Computed values

crystal & space group & system & method & calculated E_gap [eV] & experiment \\
\hline
hexagonal TiReS2Te2 & No. 187 & - & GGA-PBE & 0.00 & - \\
trigonal ScGa3Al2N6 & No. 156 & - & GGA-PBE & 2.49 & - \\
WNbTe4 & - & atomically thin sheet, biaxially strained in plane by +4% & WC & 0.00 & - \\
CuO & Fm-3m & at 8 GPa & GGA-PBEsol & 0.00 & - \\
In5P3As2 & R3m & - & PBEsol+D3 & 0.18 & In5P3As2 (alloy, F-43m): band gap = 0.93 eV (film, 4 K, photoluminescence) \\
trigonal Zn3SSeTe & No. 156 & biaxially strained by +1.5% in the (0001) plane & GW (G0W0 from PBE) & 0.88 & - \\
Sn7SiC8 & P3m1 & - & rSCAN & 0.00 & - \\
griceite (LiF) & - & +1% axial strain in the [001] direction & GW (G0W0 from PBE) & 13.23 & unstrained LiF (Fm-3m): band gap = 13.6 eV (direct) \\
inverse spinel Cd2SnO4 & No. 74 & - & HSE06@PBE & 1.78 & - \\
wurtzite LiCl & - & - & PBE0@PBE & 7.96 & LiCl (rock-salt, Fm-3m): band gap = 9.5 eV (approximate) \\
defect chalcopyrite ZnGa2S4 & I-4 & -1% uniaxial strain along [100] & HSE06@PBE & 3.45 & - \\
rhombohedral SnTe & No. 166 & keeping the PtTe lattice & DFT-LDA & 0.00 & unstrained SnTe (NaCl type, Fm-3m): band gap = 0.3 eV \\
AgHgAsS3 & Cc & -1% biaxial strain in the (001) plane & PBE+D3(BJ) & 1.21 & unstrained AgHgAsS3 (Cc): optical gap = 1.9 eV (at an unstated temperature) \\
rhombohedral Ag5NI2 & No. 166 & - & GGA-PBEsol & 0.00 & - \\
trigonal ScCu2InO4 & No. 164 & - & GW (G0W0 from PBE) & 1.77 & - \\
monoclinic Ga3AlP3As & No. 8 & biaxially strained by -1.5% in the (001) plane & HSE06@PBE & 2.08 & - \\
monoclinic SnSi2Ge3 & No. 9 & +1.5% biaxial strain in (001), no Poisson relaxation & HSE06@PBE & 0.76 & - \\
Si2CGe & I-42d & +1% biaxial strain in the (001) plane & DFT-LDA & 0.32 & - \\
tetragonal Sr2ZrTiO6 & No. 87 & -2.25% [110] uniaxial strain, lateral dimensions fixed & GGA-PBEsol & 2.74 & - \\
orthorhombic ordered Ge0.5Si0.5O2 & No. 65 & biaxially strained by +1% in the (001) plane & GGA-PBEsol & 2.91 & - \\
FeGaO3 & R32 & - & r²SCAN & 1.78 & FeGaO3 (orthorhombic Pna21): band gap = 2.2 eV (powder, 300 K, UV-vis diffuse reflectance) \\
IrCoNiAl & F-43m & - & RPBE & 0.00 & - \\
orthorhombic Ba3Ti2SnO9 & No. 65 & biaxially strained by +1.5% in the (010) plane & PBE+U & 2.65 & - \\
β-Ge3N4 & P63/m & - & PBE0+D3(BJ) & 4.04 & - \\
monoclinic ordered Si1.5Ge0.5C & No. 8 & -2.4% biaxial strain in (001), no Poisson relaxation & GGA-PBE & 0.00 & - \\
trigonal MgCdZnO3 & No. 156 & biaxially strained by -2% in the (11-20) plane & GW (G0W0 from PBE) & 2.50 & - \\
monoclinic In4Al2P3Sb3 & No. 8 & biaxially strained by -1.5% in the (001) plane & HSE & 0.85 & - \\
TiWTaC3 & C2/m & - & PW91 & 0.00 & - \\
cubic CsPbI3 & - & at 0.5 gigapascals & GGA-PBEsol & 1.11 & - \\
trigonal ordered Ge0.25Si0.75C & No. 156 & biaxially strained by -0.75% in the (0001) plane & HSE06@PBE & 2.88 & - \\
HfSn2S3Se3 & - & atomically thin sheet & DFT-LDA & 0.31 & - \\
rhombohedral Hf3N2 & No. 160 & - & r2SCAN+rVV10 & 0.00 & - \\